Computed values

According to GGA-PBE, AuAlAsI in R3m has a cell volume per atom of 29 Å^3/atom.
According to LAK, VNiGeSi in Pmn2$_1$ (remark: doubtful: it includes the strain energy of another functional's geometry) has a ΔE$_f$ of -0.1 eV/atom.
According to GGA-PBEsol, mercury sulfide in P6$_3$mc (biaxially strained by +1.5% in the (0001) plane) has a cell volume per atom of 26 Å^3/atom. In the lab, unstrained HgS (F-43m) shows a volume of 25.05 Å³/atom (diffraction).
According to PBE+D3(BJ), La$_4$AgHgCu$_2$Sb$_8$ in I-42m (-3% uniaxial deformation along [001]) (remark: doubtful) has a N(E) within ~0.4 eV of E$_F$ of 0.210 states/eV per atom.
According to r²SCAN, InB5P2Sb4 in P3m1 has a calculated bandgap energy of 0.0 eV.
At the GGA-PBEsol level, TaWRu$_2$ in Pmmm shows a cell volume per atom of 15 Å^3/atom.
At the GGA-PBEsol level, Pb2ZrTiO6 in P4mm (+0.8% biaxial strain in the (001) plane) shows an orientationally averaged effective hole mass (harmonic average) of 0.523 m_e, an E$_{strain}$ of 0.908 meV/atom and a mean in-plane normal stress in the tension-positive convention of 1.485 GPa.
At the GGA-PBE level, InGaTeSe in P2/m shows a cell volume per atom of 27 Å^3/atom.